Simulation summary

ZnSiO3 (R32)
functional: GGA-PBEsol
c33: 430.4 GPa
c44: 86.13 GPa
VRH Poisson's ratio: 0.332
aggregate compressional wave velocity VP: 8.082 km/s
aggregate shear-wave velocity VS: 4.054 km/s
Debye temperature from elastic constants: 653.9 K

Lu2S3 (Fddd)
functional: GGA-PBEsol
remark: without LO-TO splitting
maximum zone-center phonon frequency (no LO-TO splitting): 328 cm^-1
measured: Lu2S3 (R-3c): highest zone-centre phonon 312 cm⁻¹ (doped, highest Raman peak)

LaAuGa6 (P4/mmm)
functional: r²SCAN
unit-cell parameter a: 4.519 Å
unit-cell parameter c: 7.710 Å
mass density: 7.955 g/cm^3
average nearest-neighbor distance: 2.655 Å
minimum first-shell distance around Au: 2.639 Å
longest Au bond length in the first coordination shell: 2.639 Å

δ-Ni2Al3
functional: HSE
E_form: -0.7 eV per atom
measured: formation enthalpy -282.4 kJ/mol (hexagonal, 298 K)

Sr2AuSb (P4/mmm)
functional: GGA-PBEsol
softest optical mode frequency at q = 0 (negative if unstable): 33.96 cm^-1

InGa2SbAs2 (Cm)
functional: r²SCAN
remark: doubtful: the gap is so narrow that the bands may be inverted
hole effective mass (harmonic mean over directions): 0.053 mₑ

Sr4AsSe2I (P2/m)
functional: HSE
frequency of the highest optical mode at Γ in the computed cell: 167.2 cm^-1

CrAlF6 (R-3)
functional: AK13
electron band mass: 3.01 mₑ

TiNbMg (Imm2)
functional: GGA-PBEsol
calculated band-gap energy: 0.0 eV

Zn4InGaO7 (P6_3/mmc), uniaxial strain ∥ [1-100]: +3%, transverse dimensions constant
functional: r²SCAN+D3(BJ)-ATM
direction-averaged optical dielectric constant: 4.221
polarization-averaged long-wavelength refractive index: 2.054

LiO (Immm)
functional: vdW-DF2
cell volume per atom: 9 Å3/atom
measured: LiO (P63/mmc): volume 8.47 Å³/atom (diffraction)

AgAl (P2/m)
functional: GGA-PBEsol
room-temperature resistivity: 9 μΩ·cm

YZrSb (P4/nmm)
functional: HSE
calculated band-gap energy: 0.0 eV

Cs2AuF (R-3m)
functional: SCAN
cell volume per atom: 35 Å3/atom

Mg2BeS3 (Cc)
functional: HSE
calculated Eg (direct): 4.617 eV

ordered Mg0.5Zn0.5Lu (Fm-3m)
functional: GGA-PBEsol
density of states N(E) averaged over approximately EF ± 0.2 eV: 0.909 states/eV per atom
mean carrier speed at the Fermi energy: 3.106 10⁵ m/s
isotropic shear modulus μ (Hill approximation): 31.49 GPa
Young's modulus (Voigt–Reuss–Hill average): 79.98 GPa
c11: 77.86 GPa
c12: 47.89 GPa

BaLaZn2Ge2 (P-3m1)
functional: HSE
remark: without LO-TO splitting
maximum zone-center phonon frequency (no LO-TO splitting): 223 cm^-1

PdPtSb2 (P-3m1)
functional: HSE
density of states N(E) averaged over approximately EF ± 0.4 eV: 0.362 states/eV per atom
frequency of the highest optical mode at Γ in the computed cell: 184.7 cm^-1

Na2YbCl4 (I4/mmm)
functional: HSE
calculated Eg (direct): 1.967 eV

InGa2AlSb4 (R3m)
functional: vdW-DF3-opt1
E_form: -0.1 eV per atom

Zr4NiGe (I422)
functional: GGA-PBEsol
cell volume per atom: 19 Å3/atom

ZnTiGa2 (P4/mmm)
functional: r²SCAN
E_form: -0.4 eV per atom

Pd7Ni (Fm-3m)
functional: TM
remark: doubtful: the run may have ended in a false, metastable or unconverged electronic or spin state
density of states N(E) averaged over approximately EF ± 0.2 eV: 2.295 states/eV per atom
largest local spin magnetic moment μ_spin: 0.002 μB

rutile SnO2 (P4_2/mnm)
functional: GGA-PBEsol
E_form: -1.8 eV per atom
measured: formation enthalpy -580.7 kJ/mol (tetragonal, 298 K)

KInSi (P-6m2), on the lattice of KGaSi
functional: r²SCAN
calculated band-gap energy: 0.0 eV

ordered Cd0.75Hg0.25Te (R3m), uniaxial strain ∥ [1-100]: +2.25%, transverse dimensions constant
functional: HSE
softest optical mode frequency at q = 0 (negative if unstable): 22.28 cm^-1

PNO (Cc), +1.5% biaxial strain parallel to (001)
functional: PET-OMAD-S (machine-learned potential)
cell volume per atom: 13 Å3/atom

IrNiCuAl3 (P4mm)
functional: HSE12
incompressibility: 179 GPa

C40 VSi2
functional: GGA-PBEsol
cell volume per atom: 12 Å3/atom
measured: volume 12.82 Å³/atom (diffraction)

TiTaMoAl (F-43m)
functional: EAM (force field)
cell volume per atom: 18 Å3/atom

TaW2ReP4 (P-6m2)
functional: mBEEF
E_form: -0.4 eV per atom

PbTa2O6 (C2/m)
functional: vdW-DF2
remark: doubtful
hole effective mass (harmonic mean over directions): 0.781 mₑ